Simulation summary

GGA-PBEsol gives AlB2-type chromium diboride a shear modulus of a randomly oriented polycrystal of 197 GPa, an E (polycrystalline average) of 477 GPa, an orientation-averaged Poisson's ratio of 0.212, a c11 of 640 GPa, a c12 of 159 GPa and a c13 of 133 GPa. When it is measured, the shear modulus is 175 GPa (single crystal, 300 K, rectangular parallelepiped resonance), the Young's modulus is 540 GPa, the Poisson's ratio is 0.206 (single crystal, 300 K, rectangular parallelepiped resonance), the C11 is 583.7 GPa (single crystal, 300 K, rectangular parallelepiped resonance), the C12 is 117.3 GPa (single crystal, 300 K, rectangular parallelepiped resonance) and the C13 is 119.7 GPa (single crystal, 300 K, rectangular parallelepiped resonance).

RPBE predicts that rutile-type chromium(IV) oxide has a magnetization M of 0.67 μB/atom. As measured, it has a saturation moment per atom of 0.677 μB (0 K).